Calculated properties

In3BN4 (Imm2) was studied in r2SCAN meta-GGA, where its mean atomic volume equals 13.4 Å³ per atom.

Within DFT-LDA, MgCo2F6 (magnesium cobalt fluoride) (P-31m) is found to have a mean atomic volume of 10.4 Å³ per atom.

SmRhP (samarium rhodium phosphide) (I41md) was studied in PET-OMat-S (machine-learned potential), where its mean atomic volume equals 19.5 Å³ per atom.

Within r2SCAN meta-GGA, AuNi4 (Immm) is found to have a mean atomic volume of 12.0 Å³ per atom.

Within DFT (PBEsol), Sc5Hf3As8 (R-3m) is found to have a mean atomic volume of 19.5 Å³ per atom.

Sr2RuFeO6 (strontium ruthenium iron oxide) (C2/m) (uniaxial [100] strain of -1%) was studied in DFT (PBEsol) (remark: doubtful), where its mean atomic volume equals 11.4 Å³ per atom.

ScCoGa5 (P4/mmm) was studied in HISS, where its mean atomic volume equals 15.5 Å³ per atom.

Within MACE-MPA-0 (machine-learned potential), the Ir-Pd-Ni compound Ir4PdNi (Amm2) is found to have a mean atomic volume of 14.1 Å³ per atom.

SnGeSSe3 (P3m1) was studied in BEEF-vdW, where its mean atomic volume equals 26.6 Å³ per atom.

LaFe2Zn2C (lanthanum iron zinc carbide) (P4/mmm) was studied in mBEEF, where its mean atomic volume equals 15.2 Å³ per atom.

the Zr-Sc-Fe-Cu compound Zr2ScFe2Cu (I4mm) (+2.4% isotropic strain within the (110) plane) was studied in DFT (PBEsol), where its mean atomic volume equals 16.1 Å³ per atom.

BiSnPS6 (R3) was studied in DFT (PBEsol), where its mean atomic volume equals 21.5 Å³ per atom.

NbTe4 (niobium telluride) (P4/mcc) was studied in N12, where its mean atomic volume equals 28.3 Å³ per atom. Experimentally, it has a volume of 27.67 Å³/atom (diffraction).

CuAlBr4 (copper aluminum bromide) (I-4) was studied in PET-MAD-S 1.6 (machine-learned potential), where its mean atomic volume equals 29.5 Å³ per atom. Experimentally, CuAlBr4 (P-42c) has a volume of 29.04 Å³/atom (293 K, diffraction).

ordered Rb0.5Na2.5As (Immm) (-1% isotropic strain within the (010) plane) was studied in r2SCAN meta-GGA, where its mean atomic volume equals 31.3 Å³ per atom.

Within DFT (PBEsol), Zr2Si (P63/mmc) is found to have a mean atomic volume of 18.4 Å³ per atom. Measurements on Zr2Si (I4/mcm) find a volume of 19.29 Å³/atom (diffraction).